Calculated properties

Compound  Symmetry  Case  Functional  Remark  Result  observed
FeCo₄Ni₃B₄  Amm2, #38  Ga-on-Ni substitution (next to 4 B, 6 Co, 1 Fe and 4 Ni), 1 of 9 replaced  HSE06 hybrid DFT  -  largest spin moment on one atom 3.017 μB  -
ScZnVO₄  Imma, #74  neutral vanadium vacancy, 28-atom supercell  HSE06 hybrid DFT  doubtful: differences from other cells or methods may come from unequal k-meshes, smearings or other settings  largest spin moment on one atom 0.884 μB  -
MgCoO₃  R-3, #148  -  r2SCAN meta-GGA  -  largest spin moment on one atom 0.704 μB  -
LaCu₂F₆ (110) surface  C2/m, #12  t_film = 7.4 Å  HSE06 hybrid DFT  -  largest spin moment on one atom 0.571 μB  -
Li₂MgBr₄  Cmmm, #65  Bi-on-Mg substitution, 1 of 8 replaced  DD-RSH-CAM  doubtful: differences from other cells or methods may come from unequal k-meshes, smearings or other settings  largest spin moment on one atom 0.448 μB  -
sigma-nickel diphosphate (010) surface  -  t_film = 9.8 Å  r2SCAN meta-GGA  not the ground state  largest spin moment on one atom 1.728 μB  -
Ba₂EuReO₆ (110) surface  Fm-3m, #225  t_film = 8.9 Å  HSE06 hybrid DFT  not the ground state  largest spin moment on one atom 6.603 μB  -
Rb₃Mn₂Br₇  I4/mmm, #139  -  DFT (PBEsol)  not the ground state  largest spin moment on one atom 4.470 μB  -
KTbS₂  R-3m, #166  -  PBEsol+SOC  -  largest spin moment on one atom 5.712 μB; largest orbital moment on one atom, in size 1.281 μB  -
Cs₂PuO₂Cl₄ (cesium plutonyl chloride)  C2/m, #12  (001) surface, t_film = 17.7 Å  HSE06 hybrid DFT  -  largest spin moment on one atom 1.674 μB  -
GeCu₂O₄  C2/c, #15  -  HLE17  -  largest spin moment on one atom 0.571 μB  GeCu2O4 (I41/amd): ordered moment 0.89 μB (for Cu, roughly, at 2 K, by neutron diffraction, on a powder)
K2NiF4-type Rb₂NiF₄  -  -  DFT (PBEsol)  -  largest spin moment on one atom 1.564 μB  -
U₃O₈ (uranium(V,VI) oxide)  P-62m, #189  (10-10) surface, t_film = 17.6 Å  DFT (PBEsol)  -  largest spin moment on one atom 0.722 μB  -
Y₆CoBr₁₀  P-1, #2  -  r2SCAN meta-GGA  -  largest spin moment on one atom 0.368 μB  -
MgAgAs-type ErNiSb  -  -  HSE06 hybrid DFT  -  largest spin moment on one atom 3.016 μB  -
Hf₂Zr₂VS₁₀  P3m1, #156  -  rVV10  -  largest spin moment on one atom 1.177 μB  -
Sc₁₅SnO₂₄  C2, #5  -  DFT (PBEsol)  -  largest spin moment on one atom 0.203 μB  -
Ba2PrSbO6  R-3  -  MGGAC  -  largest spin moment on one atom 1.845 μB  -
YI₃ (yttrium(III) iodide)  -  neutral Y vacancy in a sheet, 32-atom supercell  r2SCAN meta-GGA  -  largest spin moment on one atom 0.148 μB  -
Zr3GeO8  I-42m  Re substituting for Ge, 1 in 4  optB86b-vdW  doubtful: differences from other cells or methods may come from unequal k-meshes, smearings or other settings  largest spin moment on one atom 0.758 μB  -
wurtzite cadmium selenide  -  C-on-Se substitution, 1 of 18 replaced  r2SCAN meta-GGA  doubtful  largest spin moment on one atom 0.967 μB  -
AgCrTe₂  R-3m, #166  -  HSE06 hybrid DFT  -  largest spin moment on one atom 3.376 μB  -
Rb₂FeSe₂O₆  R-3m, #166  -  BEEF-vdW  -  largest spin moment on one atom 3.603 μB  -
LaRuSbO₆ (11-20) surface  P312, #149  t_film = 10.5 Å  N12  -  largest spin moment on one atom 1.214 μB  -